Simulation summary

AgCu3O2 (R-3m); PBEsol; density: 6.642 g/cm3; mean nearest-neighbour distance: 1.887 Å
TaWCrN3 (P3m1); MACE-MPA-0 (machine-learned potential); elastic constant C44: 90.36 GPa; isotropic Poisson ratio (VRH): 0.315; polycrystalline P-wave velocity: 5.905 km s⁻¹; polycrystalline transverse sound velocity: 3.068 km s⁻¹; Debye temperature from elastic constants: 476.2 K
C15 Laves phase BaPd2 (Fd-3m), +0.8% biaxial strain in the (001) plane; RPBE; strain-induced change in total energy: 0.543 meV per atom; mean in-plane normal stress in the tension-positive convention: 0.472 GPa
MgHg3S2Te2 (P3m1); PBE+D3(BJ); minimum optical phonon frequency ω_min at the Γ point (imaginary modes negative): 12.15 cm^-1
Ba2CuO2Cl (R-3m), -1% equibiaxial strain in (0001); PET-OMat-S (machine-learned potential); V/N: 25.7 Å³ per atom [lab value: unstrained Ba2CuO2Cl (R-3m): volume 24.99 Å³/atom (diffraction)]
Mg2SbBr (R3m); LDA; bulk modulus K: 24 GPa
Gd2Zn6Si3 (P-62m); PBE+U; cell parameter a: 7.498 Å; length of lattice vector c: 4.028 Å
Hg3Sb2 (Pn-3m); PBEsol; density: 9.104 g/cm3; mean nearest-neighbour distance: 2.925 Å; cell parameter a: 6.756 Å; average distance from the Hg site to its 4 nearest neighbors: 2.925 Å
Cd4S2SeTe (Cm); SevenNet-0 (machine-learned potential); E_form: -0.58 eV atom⁻¹
Ti4FeIr2Cu (R-3m); RPBE; magnetization M: 0.08 μB per atom
SnSeTe, 2D sheet; PET-OMat-S (machine-learned potential); average two-dimensional elastic modulus E2D: 29.28 N/m
ordered AlAs0.5Sb0.5 (P3m1); PET-MAD-S 1.6 (machine-learned potential); elastic constant C44: 26.92 GPa; isotropic Poisson ratio (VRH): 0.268; empirically estimated Vickers hardness: 4.851 GPa; polycrystalline P-wave velocity: 5.052 km s⁻¹; polycrystalline transverse sound velocity: 2.844 km s⁻¹; Debye temperature from elastic constants: 317.2 K